CaAlSiN₃ (CASN) [No. 9], at the r²SCAN equilibrium geometry by mTASK => calculated min. direct gap 5.19 eV [measured: CaAlSiN3 (orthorhombic, Cmc21): band gap = 4.91 eV]
Ag₂GeS₃ [No. 36] by vdW-DF2 => a 12.345 Å, b-axis lattice constant 7.303 Å, c 6.759 Å [measured: a = 11.791, b = 7.079, c = 6.344 Å (diffraction, on the paper's own axes)]
KVO₃ (potassium metavanadate) [No. 57] by r2SCAN+D3 => a 5.129 Å, b-axis lattice constant 10.587 Å, c 5.622 Å [measured: a = 5.176, b = 10.794, c = 5.68 Å (diffraction, on the paper's own axes)]
Pb₄V₂O₄(Se₂O₅)(SeO₃)₄ [No. 43] by HSE06+D3 => heat of formation -1.25 eV per atom